Computed values

Task: estimate the PBEsol result for CsAuH₃ in I4/mmm, #139.
Answer: average volume per atom 17.3 Å^3/atom

Task: estimate the HSE06 result for Mg2V2O7 in C2/m.
Answer: average volume per atom 12.1 Å^3/atom
In experiments on Mg2V2O7 (P-1), the volume is 12.13 Å³/atom (diffraction).

Task: estimate the PET-MAD-S 1.6 (machine-learned potential) result for CaTaN₂ in R3̄m, #166.
Answer: average volume per atom 12.1 Å^3/atom

Task: estimate the PET-OMAD-S+D3(BJ) (machine-learned potential) result for ordered BiSe₁.₇₅S₀.₂₅ in Cm, #8.
Answer: average volume per atom 24.5 Å^3/atom